Compound; Symmetry; Case; experiment; Theory; Remark; Calculated band-gap energy [eV]
FrLiHgS2; I-4m2; +1.5% shear strain between [110] and [001]; -; Hartree-Fock; -; 8.2
trigonal GaAl3B2P6; P3m1; -; -; HSE06; -; 1.6
monoclinic Ba4As2ClBr; P2/m; -; -; PBEsol; -; 1.0
tetragonal Au3Li; P4/mmm; -; -; HISS; -; 0.0
cubic Ba2ZrSnO6; Fm-3m; at 3 GPa; BaZr0.5Sn0.5O3 (alloy, Pm-3m) at ambient pressure: band gap = 4.2 eV (UV-vis diffuse reflectance at room temperature); HSE06; -; 6.1
beta-mercury sulfide; -; +1% biaxial strain in the (001) plane; HgS (F-43m): optical gap = 0.54 eV (film, absorption edge from transmission and reflection); r²SCAN; -; 0.0
orthorhombic Ta3NbW2Ag2; Pmm2; on the lattice of Ta3NbW2Ru2; -; HSE06; -; 0.0
orthorhombic Sc2SiAl; Pmma; on the lattice of Sc2GaAl; -; r²SCAN; -; 0.0
tetragonal MgSc3Mn2; P4/mmm; -; -; HSE06; doubtful: it relaxed to a cell whose proportions differ from the given one's by over 8%; 0.0
BaSrFe2O6; Fm-3m; -; -; r2SCAN+SOC; -; 0.0
cubic ordered Ti0.5Hf0.5Cr2; F-43m; -; -; HSE06; -; 0.0
zinc-blende gallium nitride; F-43m; -; band gap = 3.3 eV (zincblende, low temperature); HSE06; -; 3.0
AuSn2Bi; C2/m; -; -; HSE06; -; 0.0
zinc-blende cadmium selenide; F-43m; -; band gap = 1.7 eV (sphalerite, 300 K, direct); HSE06; -; 1.5
monoclinic MgHfSiO5; Cc; -; -; HSE06; -; 6.2
tetragonal TlGe2Sb; I-42d; -; -; LDA; -; 0.0
rhombohedral HInS2; R3m; -; -; HSE06; -; 3.1
hexagonal CsAcO2; P63/mmc; -; -; DD-r2SCANH; -; 5.3
orthorhombic osmium diboride; -; -2% biaxial strain in the (001) plane; unstrained OsB2 (Pmmn): band gap = 0 eV (a metal, no gap); HSE06; -; 0.0
HfSc2B6; P6/mmm; -; -; HSE06; -; 0.0
BiIn2SbTe6; Pm; +3% biaxial strain in the (001) plane; -; rVV10; -; 0.0
rhombohedral CsAcTeSe; R3m; +0.5% uniaxial strain along [11-20]; -; HISS; -; 3.0
trigonal InGa5As6; P31m; +3% uniaxial strain along [11-20], other dimensions held; -; DD-RSH-CAM; -; 0.8
TiMoN2; P-6; on the lattice of ZrMoN2; -; HSE06; -; 0.0
rhombohedral SbInSe2; R3m; on the lattice of AlInSe2; -; LDA; -; 0.0
monoclinic TeSe2; C2/m; +1% uniaxial strain along [001]; -; HSE06+D3(BJ); doubtful: it relaxed to a cell whose proportions differ from the given one's by over 8%; 0.4
orthorhombic YGaAl2N4; Pmm2; -; -; PBEsol; -; 1.8
tetragonal Ba2Sr3LaCa6; I4mm; -; -; PBEsol; -; 0.0
cubic LaAlH6; Fm-3m; -; -; LAK; -; 2.2
orthorhombic strontium scandate; Ama2; -; -; r2SCAN+SOC; -; 4.0
half-Heusler MgPtSb; -; -1% biaxial strain in the (110) plane; -; HSE06; -; 0.0
LuGaNb2O8; Cm; -; -; DSH; -; 6.1